Simulation summary

Q: What does GGA-PBEsol give for Na2TeO [P31m] (remark: doubtful: the gap is so narrow that the bands may be crossed or inverted)?
A: The theoretical smallest valence-to-conduction band gap at the same k-point is 0.814 eV.

Task: estimate the GGA-PBEsol result for Pr2O3 [P-3m1] (+1.5% uniaxial strain along [1-100]).
Answer: magnetization M 0.80 μB per atom

Q: What does LDA give for Fe4P [Pm-3m] (remark: doubtful: it includes the strain energy of another functional's geometry)?
A: The enthalpy of formation is 0.51 eV atom⁻¹.

Q: What does PET-MAD-S 1.6 (machine-learned potential) give for AgAlSSe [R3m]?
A: The enthalpy of formation is -0.68 eV atom⁻¹.

Task: estimate the GGA-PBEsol result for CdMnTe2 [Cm].
Answer: lattice constant a 7.693 Å, unit-cell edge length b 4.518 Å, c-axis lattice parameter 7.732 Å, ρ 5.532 g/cm³, ⟨dNN⟩ 2.703 Å and lattice angle β of the conventional cell 109.3 degrees

Q: What does GGA-PBEsol give for NbSi2Ta [Immm]?
A: The ρ is 8.911 g/cm³, the ⟨dNN⟩ is 2.580 Å, the lattice constant a is 3.535 Å, the unit-cell edge length b is 4.628 Å, the c-axis lattice parameter is 7.519 Å and the ⟨d⟩ from the Nb site to its 12 NNs is 2.824 Å.

Task: estimate the PET-OMat-S+D3(BJ) (machine-learned potential) result for Al4GaP5 [R3m].
Answer: G_VRH 48.27 GPa, VRH Young's modulus 122.2 GPa, c11 160.5 GPa, c12 55.21 GPa, c13 44.62 GPa and c33 170.4 GPa

Q: What does GGA-PBEsol give for pyrite-type AlHO2?
A: The G_VRH is 149.3 GPa, the VRH Young's modulus is 365.6 GPa, the c11 is 447.4 GPa, the c12 is 107.7 GPa and the c44 is 137.0 GPa.
In experiments on AlHO2 (Pmn21), the shear modulus is 145.2 GPa (single crystal, Brillouin scattering).

Q: What does GGA-PBEsol give for BaLa2O6Zr [P21/c]?
A: The enthalpy of formation is -3.25 eV atom⁻¹.

Q: What does PET-MAD-S 1.6 (machine-learned potential) give for GeSi5N8 [Pm] (+1.5% uniaxial strain along [010]) (remark: without LO-TO splitting)?
A: The ω_max(Γ) is 1027 cm-1.

Task: estimate the r²SCAN result for BaTiV2O8 [I-4m2] (remark: doubtful).
Answer: hole effective mass (harmonic mean over directions) 1.519 mₑ

Q: What does PW91 give for CaF4Pb [R-3m]?
A: The hole effective mass (harmonic mean over directions) is 4.553 mₑ.

Q: What does rev-vdW-DF2 give for TaNb3P4 [C2] (-0.5% uniaxial strain along [100])?
A: The V/N is 15.9 Å³ per atom.

Q: What does GGA-PBEsol give for antiperovskite Mn3NPd [Pm-3m] (remark: not the ground state)?
A: The ρ is 8.253 g/cm³, the ⟨dNN⟩ is 2.088 Å, the lattice constant a is 3.857 Å and the ⟨d⟩ from the Mn site to its 2 NNs is 1.929 Å.
As measured, it has a = 3.98 Å (295 K).

Q: What does GGA-PBEsol give for BaO6Ru2Sr [Fm-3m] (under biaxial strain of -0.5% in the (111) plane)?
A: The lattice constant a is 7.884 Å, the ρ is 7.090 g/cm³, the ⟨dNN⟩ is 2.132 Å, the minimum first-shell distance around O is 1.971 Å, the distance from oxygen to the furthest atom in its first coordination sphere is 1.971 Å and the strain perpendicular to the (111) plane is 0.440 %.

Task: estimate the PBE+D4 result for InAlSb2 [P-4m2].
Answer: V/N 31.8 Å³ per atom